First-principles data

Calculations on Y3Pd (Pnma) with DFT (r2SCAN) yield a formation energy of -0.48 eV per atom.
With r2SCAN+rVV10, we obtain for KBaPdTaO6 (Pnnm) a density of 7.05 g/cm³, an energy above competing phases of -6 meV/atom and a cohesive energy of 5.66 eV/atom.
With DFT (r2SCAN), we obtain for c-zirconium(IV) nitride (I-43d) a shear modulus of 110 GPa and a Young's modulus of 278 GPa. In experiments on Zr3N4 (Pnma), the Young's modulus is 171.5 GPa (film, mean of five paired hardness and modulus readings).
With r2SCAN+rVV10, we obtain for Ta4S9 (R3m) a formation energy of -1.02 eV per atom.
Calculations on Al14O20(O2) (C2/m) (NSP calculation) with DFT (r2SCAN) yield a density of 3.31 g/cm³ and a cohesive energy of 6.27 eV/atom.
With DFT (r2SCAN), we obtain for the Ti2Ta2C2Bi (0001) surface (P6_3/mmc) a work function of 4.82 eV.
Calculations on CoFeSi2O6 (P2_1/c) with r2SCAN+U yield a density of 4.08 g/cm³ and an energy above competing phases of -1 meV/atom.
Calculations on Ti22Ta2O49 (Pm) with r2SCAN+U yield a density of 4.39 g/cm³ and an energy above competing phases of 31 meV/atom.